DFT results

ordered ZrS0.2Se1.8 [P3m1, trigonal], (0001) in-plane biaxial strain of -3%, no out-of-plane cell relaxation; HSEsol; computed smallest direct gap 1.505 eV
AlIn6As6P [R3m, rhombohedral], (0001) in-plane biaxial strain of -3%, no out-of-plane cell relaxation; PBEsol (remark: doubtful: the gap is so narrow that the bands may be crossed or inverted); computed smallest direct gap 0.076 eV
Cu2Sc2Ba3O5S2 [I4/mmm, tetragonal]; HSE06; computed smallest direct gap 2.995 eV; vs experiment: band gap = 3.27 eV (powder, diffuse reflectance)
phenanthrene (C14H10), pressurized to 2 GPa; HSE06+D3; computed smallest direct gap 3.485 eV
C6H14N2Te10 [P-1, triclinic]; HISS+SOC; computed smallest direct gap 1.702 eV
C17H22B10 [P-1, triclinic]; DD-RSH-CAM; computed smallest direct gap 3.883 eV
C4O2Se4 [P21/c]; B3LYP; computed smallest direct gap 3.894 eV
RhYH6 [R-3m, rhombohedral], under uniaxial strain of -2% in the [0001] direction; HSE06; computed smallest direct gap 3.048 eV; energy relative to the unstrained cell 1.333 meV/atom; uniaxial stress, positive in tension -2.390 GPa
ordered Ga0.5Al0.5Se [I4/mcm, tetragonal], biaxially strained by +1% in the (001) plane; SCAN+rVV10; computed smallest direct gap 0.355 eV
V2ZnO6 [C2, monoclinic], under uniaxial strain of -3% in the [100] direction, other dimensions fixed; HSE06; computed smallest direct gap 4.193 eV; vs experiment: unstrained V2ZnO6 (C2/m): smallest direct gap = 2.6 eV (powder, diffuse reflectance)
kyanite (Al2SiO5), (100) in-plane biaxial strain of -3.6%, no out-of-plane cell relaxation; HSEsol; computed smallest direct gap 8.469 eV; vs experiment: unstrained Al2SiO5 (kyanite, P-1): band gap = 9.4 eV (300 K, normal-incidence specular reflectance)
HgLi2SiS3Se [Cm, monoclinic]; HSE06; computed smallest direct gap 2.892 eV
Sn2S3 [R-3]; HSE06; computed smallest direct gap 1.288 eV
AgLi3Sr4Te4F4 [I-42m, tetragonal], under uniaxial strain of -3% in the [110] direction, other dimensions fixed; CAM-B3LYP; computed smallest direct gap 6.091 eV
ordered Mg0.2Zn0.8S0.6Se0.4 [I-4m2, tetragonal]; HSE06; computed smallest direct gap 3.205 eV
Al2HfF8 [C2/m, monoclinic], biaxially strained by -1% in the (010) plane; PBEsol; computed smallest direct gap 2.613 eV
In2SSe2 [I41md], at 2 GPa; HSE06; computed smallest direct gap 2.412 eV; median energy of the optical transitions 6.471 eV
ordered Si0.5Ge0.5 [P3m1, trigonal]; PBEsol; computed smallest direct gap 0.630 eV
Cu2HgSiO4 [Pmn21]; HSE06; computed smallest direct gap 0.230 eV
ordered ZnSn0.5Si0.5O3 [R3, rhombohedral]; HSE06; computed smallest direct gap 4.094 eV; shear modulus (Hill average) 112.2 GPa; Young's modulus (Hill average) 289.8 GPa; elastic constant C11 427.7 GPa; elastic constant C12 179.0 GPa; elastic constant C13 140.5 GPa
Pb2InYO7 [Imma, orthorhombic], fixed YInRu2O7 cell; GW (G0W0 from HSE06); computed smallest direct gap 2.688 eV
ScCsH2P2O8 [P2_1/c, monoclinic], under uniaxial strain of +3% in the [100] direction; HSEsol+SOC; computed smallest direct gap 6.928 eV; hole mass (harmonic mean over directions) 4.020 m_e
Pb6SSeTe4 [Cm, monoclinic], (100) in-plane biaxial strain of -3%, no out-of-plane cell relaxation; r2SCAN; computed smallest direct gap 0.641 eV
AlAgMg2Te4 [I-42m, tetragonal], biaxially strained by -1% in the (100) plane; DSH; computed smallest direct gap 2.968 eV
In3ZnAsSe4 [P1, triclinic]; PBEsol; computed smallest direct gap 0.741 eV
SnMgSb2 [I-42d, tetragonal]; ωB97X; computed smallest direct gap 4.730 eV
HfLu2SrO6 [R-3, rhombohedral]; HSE06; computed smallest direct gap 5.715 eV; hole mass (harmonic mean over directions) 3.175 m_e
HgSn2Pb2S5 [Cm, monoclinic], biaxially strained by +1.5% in the (001) plane; HSE06; computed smallest direct gap 1.102 eV; energy relative to the unstrained cell 1.855 meV/atom; mean in-plane stress, positive in tension 0.768 GPa
LiNbO3-type TiZnO3 [R3c, rhombohedral], under uniaxial strain of +1.2% in the [0001] direction; r2SCAN; computed smallest direct gap 3.262 eV; vs experiment: unstrained TiZnO3 (R-3): band gap = 3.06 eV
InTlP2S6 [P2_1, monoclinic]; HSE06; computed smallest direct gap 2.917 eV
SnO2, 2D sheet; HSE06@PBE; computed smallest direct gap 4.868 eV
HfMgO3 [P4mm, tetragonal]; r2SCAN+D3(BJ); computed smallest direct gap 2.966 eV